According to r2SCAN+rVV10, the (110) surface plane of cubic Mn2 Nb1 Sn1 (space group Fm-3m, No. 225) has an E_vac − E_F of 4.5 eV.

At the r2SCAN level, the (001) surface of LaCoGe2 (space group Cmcm) shows an E_vac − E_F of 3.8 eV.

According to r2SCAN, the (11-28) surface plane of hexagonal B3 Ru2 (space group P6_3/mmc, No. 194) has an E_vac − E_F of 4.5 eV.

According to r2SCAN, the (023) surface of Ti4MnN2 (space group Cmcm) has an E_vac − E_F of 4.0 eV.

According to PBEsol, the (112) surface plane of orthorhombic Ge1 Ni1 V1 (space group Pnma, No. 62) (no spin) has an E_vac − E_F of 4.8 eV.

According to r2SCAN, the (10-10) surface plane of trigonal As2 Ti1 V1 (space group P-3m1, No. 164) has an E_vac − E_F of 4.9 eV.

At the r2SCAN level, the (01-14) surface plane of trigonal C4 Re2 Sc1 W2 (space group P-3m1, No. 164) shows an E_vac − E_F of 4.1 eV.

According to r2SCAN, the (21-30) surface plane of hexagonal Co2 Rh1 (space group P6_3/mmc, No. 194) has an E_vac − E_F of 4.5 eV.

At the r2SCAN level, the (11-20) surface plane of rhombohedral niobium sesquioxide (Nb2O3) (space group R-3c, No. 167) shows an E_vac − E_F of 3.8 eV.

According to r2SCAN, the (112) surface plane of tetragonal Co8 La1 Th3 (space group P-4m2, No. 115) has an E_vac − E_F of 3.5 eV.

According to r2SCAN, the (20-21) surface of kagome FeSn (space group P6/mmm) has an E_vac − E_F of 4.2 eV. Experimentally, FeSn (hexagonal kagome (alternating Fe3Sn and Sn2 layers), P6/mmm) has a work function of 4.1 eV (film, (0001) face, secondary electron cut-off photoemission).

At the r2SCAN level, the (100) surface plane of monoclinic Pd3 Rh1 Se4 (space group P2/m, No. 10) shows an E_vac − E_F of 5.1 eV.

At the r2SCAN level, the (017) surface of Nb2MnB4 (space group Immm) shows an E_vac − E_F of 4.3 eV.

According to r2SCAN, the (113) surface of Nb2ReCoB3 (space group Cmcm) has an E_vac − E_F of 4.6 eV.

At the r2SCAN level, the (100) surface plane of tetragonal Fe2 Pd4 Sn5 Ti2 Zr3 (space group P4_2/nmc, No. 137) shows an E_vac − E_F of 4.2 eV.

At the r2SCAN level, the (001) surface plane of tetragonal Ni2 Te2 Tl1 (space group I4/mmm, No. 139) shows an E_vac − E_F of 3.3 eV.

According to r2SCAN, the (02-21) surface of Ca2MnAl3 (space group R-3m) has an E_vac − E_F of 3.3 eV.

According to r2SCAN, the (213) surface plane of tetragonal O4 Ru1 Zn3 (space group I4/mmm, No. 139) has an E_vac − E_F of 4.6 eV.

At the r2SCAN level, the (10-10) surface plane of hexagonal Bi1 Fe3 (space group P6_3/mmc, No. 194) shows an E_vac − E_F of 4.2 eV.

At the r2SCAN level, the (11-20) surface plane of rhombohedral Al1 Ir1 Li2 Pt1 Sn1 Zr2 (space group R3m, No. 160) shows an E_vac − E_F of 3.2 eV.

At the PBEsol level, the (101) surface of FeRhAl2 (space group P4/mmm) shows an E_vac − E_F of 4.3 eV.

According to r2SCAN, the (116) surface plane of tetragonal Mg1 Mn2 O2 P2 Sr2 (space group I-4m2, No. 119) has an E_vac − E_F of 3.3 eV.

According to r2SCAN, the (301) surface of Tb2CdGe2 (space group P4/mbm) has an E_vac − E_F of 3.6 eV.

According to r2SCAN, the (112) surface of Rh3PtAl4 (space group P4/mmm) has an E_vac − E_F of 5.0 eV.